Calculated properties

[r²SCAN] NaCl-type ZrS: K0 = 141 GPa
[r²SCAN] NiAgF4 [Cmmm]: enthalpy of formation = -1.75 eV per atom
[r²SCAN] Nb₄ZrC₄ [#87]: enthalpy of formation = -0.78 eV per atom
[HSE06] K₂HgSe₂ [#12]: enthalpy of formation = -0.97 eV per atom
[HSE06] Nb₄Ni₃Rh [#47]: DOS near EF (about ±0.2 eV) = 0.663 states/eV per atom
[HSE06] NaTlO [#59] (remark: doubtful: it relaxed to a cell whose proportions differ from the given one's by over 8%): calculated Eg^dir = 2.207 eV, hole effective mass (harmonic mean over directions) = 1.231 m_0, isotropic shear modulus μ (Hill approximation) = 12.47 GPa, Young's modulus E in the Hill approximation = 30.76 GPa, VRH Poisson's ratio = 0.233, longitudinal sound speed in the polycrystalline material = 2.365 km s⁻¹
[SevenNet-0 (machine-learned potential)] InSnO₃ [#162]: V/N = 18.1 Å^3/atom
[PET-OMat-S (machine-learned potential)] BaSnO₃ [#148], at 20 GPa: V/N = 14.1 Å^3/atom; vs lab value: BaSnO3 (Pm-3m) at ambient pressure: volume 13.87 Å³/atom (diffraction)
[SevenNet-l3i5 (machine-learned potential)] Ca₃Sc₃Sn₂TaO₁₄ [#150], at 6 GPa: V/N = 13.6 Å^3/atom
[GGA-PBEsol] SnGe [P63/mmc] (remark: doubtful: it relaxed to a cell whose proportions differ from the given one's by over 8%): enthalpy of formation = 0.15 eV per atom
[evGW@r2SCAN] Li₉BiSb₂ [#71], -1.5% biaxial strain in the (001) plane (remark: doubtful: the k-mesh, or the interpolation on it, may be too coarse): calculated band gap = 1.23 eV
[PET-OMat-S (machine-learned potential)] Ba₂SrSb₂ [#164]: enthalpy of formation = -0.99 eV per atom
[HSE06] Na₂BaSrB₂O₆ [#8], -1% biaxial strain in the (100) plane: V/N = 12.8 Å^3/atom
[GGA-PBEsol] AgMnSi [#129]: DOS near EF (about ±0.2 eV) = 0.389 states/eV per atom, spin polarisation near the Fermi level = -43.45 %, isotropic shear modulus μ (Hill approximation) = 24.42 GPa, Young's modulus E in the Hill approximation = 69.08 GPa, elastic stiffness constant C11 = 179.0 GPa, elastic stiffness constant C12 = 97.93 GPa
[rSCAN] K2RuF6 [P-3m1]: total magnetic moment per atom = 0.22 Bohr magnetons per atom
[r²SCAN] PuOs2Ge2 [I4/mmm]: V/N = 18.0 Å^3/atom
[r2SCAN+D3(BJ)] LaFBr₂ [#160], on the lattice of LaFI2: hole effective mass (harmonic mean over directions) = 2.243 m_0
[GGA-PBEsol] Fe₅Pt₆Pd [#65]: total magnetic moment per atom = 1.43 Bohr magnetons per atom
[DD-RSH-CAM] CaPS₃ [#148]: calculated Eg^dir = 4.569 eV
[r²SCAN] PbCdSSe [#10]: DOS near EF (about ±0.2 eV) = 0.118 states/eV per atom
[GGA-PBEsol] LiLa₂FeO₆ [#148], +1.5% uniaxial strain along [0001] (remark: not the ground state): total magnetic moment per atom = 0.30 Bohr magnetons per atom
[optB88-vdW] Al₂B₂NAs₃ [#38]: enthalpy of formation = -0.05 eV per atom
[rev-vdW-DF2] SnSSe [#36]: relative energy E_rel (reference: Pmn21 ordering) = 10.26 meV/atom
[GGA-PBEsol] Fe3CoMnNi [P4mm], -1.6% biaxial strain in the (001) plane: DOS near EF (about ±0.2 eV) = 1.345 states/eV per atom, spin polarisation near the Fermi level = -28.45 %, maximum atom-resolved spin moment = 2.686 μ_B, total energy per atom referenced to zero strain = 1.250 meV/atom, avg. in-plane stress (+ = tension) = -0.710 GPa
[GGA-PBEsol] Co [#225], spins parallel: DOS near EF (about ±0.4 eV) = 1.141 states/eV per atom, spin polarisation near the Fermi level = -61.21 %, maximum atom-resolved spin moment = 1.604 μ_B; vs lab value: Co (cubic close-packed (fcc), nanocrystalline, Fm-3m): ordered moment 1.8 μB (film, 21.6 nm, for Co, 300 K, SQUID magnetometry)
[r²SCAN] Mg3RuAu2 [P4/mmm]: enthalpy of formation = -0.36 eV per atom
[r²SCAN] Ru₄CoPtAl₆ [#123], +1% biaxial strain in the (001) plane: cell parameter a = 3.013 Å, cell length c = 17.55 Å, crystal density = 8.547 g/cm^3, average nearest-neighbour interatomic distance = 2.561 Å, shortest Pt–neighbor distance in the first coordination shell = 2.673 Å, d_max from Pt to its first coordination shell = 3.013 Å
[GGA-PBEsol] AgCo₄Ni₃ [#156], -2.25% biaxial strain in the (0001) plane: calculated band gap = 0.00 eV
[HSE06] Cu₂Ge₂SSe₃ [#65]: DOS near EF (about ±0.2 eV) = 0.385 states/eV per atom
[GGA-PBEsol] LaRh₆Ge₄ [#187]: V/N = 15.5 Å^3/atom
[HSE06] LiCd₂InSe₄ [#121], +3% biaxial strain in the (001) plane: calculated Eg^dir = 1.971 eV, hole effective mass (harmonic mean over directions) = 0.419 m_0, total energy per atom referenced to zero strain = 5.763 meV/atom, avg. in-plane stress (+ = tension) = 1.098 GPa
[r²SCAN] CaPtGa6 [P4/mmm]: enthalpy of formation = -0.52 eV per atom